According to LDA, Cd5S3Se2 [R3m] has a calculated minimum vertical band gap of 0.741 eV. According to LDA, Ca2TiGeN4 [I-4] has a calculated minimum vertical band gap of 2.889 eV. According to HSE06@PBE, α-SnSe [Pnma] (+2.4% shear strain between [001] and [100]) (remark: doubtful: the step to a band edge, which was taken from another method's bands, may not hold here) has a calculated minimum vertical band gap of 1.368 eV. When unstrained SnSe (orthorhombic layered Pmcn, Pnma) is measured, the smallest direct gap is 1.05 eV (300 K, polarised white-light reflection/transmission). At the HSE06 level, indium aluminum sulfide (InAlS3) [Cm] shows a calculated minimum vertical band gap of 2.799 eV.